Calculated properties

When Zr<sub>2</sub>PdMn<sub>3</sub>Al<sub>2</sub> (P3m1) (-0.8% biaxial strain in the (10-10) plane) is calculated with PBEsol+DMFT, the computed band gap is 0.0 eV.

When Nb<sub>11</sub>V (Cmmm) is calculated with PET-OMat-S (machine-learned potential), the volume is 18 Å³/atom.

We ran WC on Ni<sub>3</sub>In (I4/mmm) (remark: doubtful: it includes the strain energy of another functional's geometry) and found that its formation energy is -0.1 eV/atom. As measured, Ni3In (P63/mmc) has a formation enthalpy of -47.1 kJ/mol (at 298 K).

We ran r2SCAN+D3(BJ) on Ag<sub>2</sub>TeCl<sub>6</sub> (R-3) (R-3 order with 33% unlike pairs) and found that its density is 4.130 g/cm³, its mean distance to the nearest neighbour is 2.598 Å, its lattice constant a is 6.454 Å and its lattice constant c is 37.19 Å.

We ran PBEsol on MgZnSe<sub>2</sub> (Pmc2<sub>1</sub>) and found that its volume is 24 Å³/atom.

When NbRh<sub>2</sub> (I4/mmm) is calculated with r2SCAN+rVV10, the density of states within about 0.2 eV of the Fermi level is 0.949 states/eV per atom and the mean Fermi velocity is 4.905 10⁵ m/s.

When SnPtSSe<sub>3</sub> (Cm) is calculated with LDA, the computed smallest direct gap is 1.110 eV.

We ran PBEsol on FeCo2In (P4/mmm) (remark: without LO-TO splitting) and found that its highest zone-center phonon frequency is 293 cm-1.

We ran HSE06 on Ca3Ga3Si2SbO14 (P321) (+3% biaxial strain in the (0001) plane) and found that its strain normal to the (0001) plane is -2.180 %.

When HfNbPt2S8 (P2/m) is calculated with rev-vdW-DF2, the formation energy is -0.8 eV/atom.

When ZrSeTe (I2<sub>1</sub>2<sub>1</sub>2<sub>1</sub>) is calculated with evGW0@r2SCAN, the onset of strong absorption (10 per μm) is 2.827 eV, the reflectance at 589 nm is 21.74 %, the refractive index at 589 nm is 2.747, the extinction coefficient at 589 nm is 0.000, the refractive index at 193 nm is 1.462 and the extinction coefficient at 193 nm is 1.530.

We ran TM on Cs2TlCl5 (I4mm) and found that its median energy of the optical transitions is 8.719 eV.

We ran PBEsol on Cr<sub>2</sub>Mn<sub>3</sub>Al (P4/mmm) (+1.5% biaxial strain in the (100) plane) and found that its computed band gap is 0.0 eV.

When C<sub>7</sub>H<sub>5</sub>Br<sub>2</sub>NO<sub>2</sub> (P-1) (+1% uniaxial strain along [010]) is calculated with r2SCAN+rVV10, the hole mass (harmonic mean over directions) is 2.569 m_e, the energy relative to the unstrained cell is 0.096 meV/atom and the uniaxial stress, positive in tension is 0.269 GPa.

We ran PBEsol on Ti<sub>3</sub>VN<sub>4</sub> (Cmmm) (-2.25% biaxial strain in the (001) plane, other dimensions held) and found that its density of states within about 0.2 eV of the Fermi level is 0.435 states/eV per atom, its energy relative to the unstrained cell is 22.97 meV/atom and its mean in-plane stress, positive in tension is -18.93 GPa.

When PbGeSi (P-3m1) (-1.2% biaxial strain in the (0001) plane) is calculated with PBEsol, the volume is 26 Å³/atom.

We ran WC on a sheet of InGa2TeSe2 (+3% uniaxial strain in its plane, at right angles to a shortest lattice vector) and found that its hole mass (harmonic mean over directions) is 0.223 m_e, its energy relative to the unstrained cell is 5.085 meV/atom and its uniaxial stress, positive in tension is 1.615 N/m.

When Co<sub>4</sub>Pt<sub>5</sub>Cu (P4/mmm) (+3% biaxial strain in the (001) plane, other dimensions held) is calculated with GAM, the density of states within about 0.2 eV of the Fermi level is 1.118 states/eV per atom, the spin polarisation near the Fermi level is -74.33 % and the largest spin moment on one atom is 2.144 μB.

We ran r²SCAN on MgZnGa<sub>2</sub>Al<sub>2</sub>O<sub>8</sub> (Imm2) (-1.5% biaxial strain in the (001) plane, other dimensions held) and found that its mean electron effective mass is 0.33 m_e.

When BaNi<sub>4</sub>O<sub>7</sub> (P6<sub>3</sub>/m) is calculated with PBEsol, the lowest optical phonon at the zone centre (negative if imaginary) is 57.25 cm⁻¹.

When MgScRhPt (F-43m) is calculated with LAK, the computed band gap is 0.0 eV.

We ran r2SCAN+D3(BJ) on C<sub>10</sub>H<sub>6</sub>Cl<sub>2</sub>N<sub>4</sub> (P-1) and found that its computed band gap is 1.8 eV.

When Mn<sub>3</sub>Pt (P-4m2) (-1.6% uniaxial strain along [100]) is calculated with PBEsol, the density of states within about 0.4 eV of the Fermi level is 1.077 states/eV per atom, the largest spin moment on one atom is 2.594 μB, the energy relative to the unstrained cell is 1.647 meV/atom and the uniaxial stress, positive in tension is -2.573 GPa. Measurements on unstrained Mn3Pt (Pm-3m) find an ordered moment of 3 μB (for Mn, 77 K, neutron powder diffraction).

When ZnMnO2F2 (Cmmm) is calculated with optB88-vdW+U, the net magnetic moment is 0.5 μB/atom.